First-principles data

In4AlGaAs6 (space group Cm, no. 8) | GGA-PBEsol | average distance from Ga to its 4 nearest neighbors: 2.471 Å | average distance from Al to its 4 nearest neighbors: 2.472 Å
ZnTe, (10-10)-oriented film, around 11 angstroms thick, outermost tellurium swapped out for selenium | GGA-PBE | average nearest-neighbour interatomic distance: 2.543 Å | z_max − z_min of the atomic positions: 8.639 Å | dNN between a substituted site and the rest of the film: 2.372 Å
SnGe (space group Pmma, no. 51), neutral Vac_Sn defect, supercell of 32 atoms, under germanium-rich conditions | GGA-PBE | ΔEf: 1.60 eV
wurtzite CdS, (10-10) slab, film 14.6 angstroms in thickness | PBE+D3(BJ) | EA: 4.60 eV [measured: CdS (P63mc): electron affinity = 4.5 eV (n-type)]
MgCd3O4 (space group Amm2, no. 38) | MACE-MPA-0 (machine-learned potential) | volume per atom: 16.5 Å³/atom
Ti2CrN3 (space group I4/mmm, no. 139) | GGA-PBE | magnetic moment per atom: 0.34 μB per atom
LiAg2Ge (space group Fm-3m, no. 225), (110) slab, film 4.5 angstroms in thickness | GGA-PBE | E_vac − EF: 3.86 eV
Mo4SeS5Te2, 2D form | GGA-PBEsol | E_mix (reference: Mo2S3Te and Mo2Se3Te sheets of the same type): 2.842 meV/atom
Pb6S3SeTe2 (space group C2/m, no. 12), (100) slab, film 19.8 angstroms in thickness | HSE06 hybrid DFT | EA: 3.90 eV
FeCoB (space group Ima2, no. 46), (010) slab, film 7.5 angstroms in thickness | WC | magnetic moment per atom: 1.00 μB per atom
rock-salt PbSe, (001) slab, film 9.3 angstroms in thickness | r2SCAN meta-GGA | surface formation energy: 0.28 J m-2
Ta2NbVO10 (space group Pm, no. 6) | PET-OMAD-S (machine-learned potential) | volume per atom: 16.8 Å³/atom
TiPd3Si3Ge (space group Pm, no. 6) | PET-OMAD-S (machine-learned potential) | volume per atom: 14.9 Å³/atom
MoAlB MAB phase, (001) slab, film 10.8 angstroms in thickness | WC (remark: doubtful: it includes the strain energy of another functional's geometry) | surface formation energy: 3.12 J m-2
TiS2, 2D form | GFN1-xTB (tight binding) | calculated band gap: 0.56 eV
CaSnSiO5 (space group C2/c, no. 15), Nb_Si defect, 1-in-4 replacement | r2SCAN meta-GGA (remark: doubtful: it includes the strain energy of another functional's geometry) | ΔE_sub: 2.78 eV
Ta2VC3 (space group Immm, no. 71), (010) slab, film 6.5 angstroms in thickness | GGA-PBE (remark: doubtful) | electronic DOS in a window of about ±0.2 eV centered on the Fermi energy: 0.457 states/eV per atom
tiemannite (HgSe) | r2SCAN meta-GGA | volume per atom: 29.7 Å³/atom [measured: volume = 27.98 Å³/atom (diffraction)]
ZB GaAs, (110) slab, film 16.0 angstroms in thickness | HSE06@PBE | VBM depth below vacuum: 5.25 eV [measured: ionisation energy = 5.56 eV (single crystal, (110) face, cleaved surface, photoelectric yield)]
Ni2Si (space group Fm-3m, no. 225) | r2SCAN meta-GGA (remark: doubtful) | electronic DOS in a window of about ±0.4 eV centered on the Fermi energy: 0.513 states/eV per atom
Ta3S5Te (space group Cm, no. 8), 2D form, 1 ML | PBE+D3(BJ) | average nearest-neighbour interatomic distance: 2.471 Å | z_max − z_min of the atomic positions: 3.514 Å | cell parameter a: 3.337 Å | unit-cell parameter b: 18.02 Å
HfMoN2 (space group P-6m2, no. 187), (11-20) slab, film 7.2 angstroms in thickness | GGA-PBEsol | E_vac − EF: 3.20 eV
BiVS2Se2 (space group Pm, no. 6), 2D form, layer count 2 | vdW-DF-C09 | calculated band gap: 0.00 eV
CdZnS2 (space group P-4m2), Ag substituting for Cd, 1 in 8 | DFT-LDA | ΔE_sub: 1.72 eV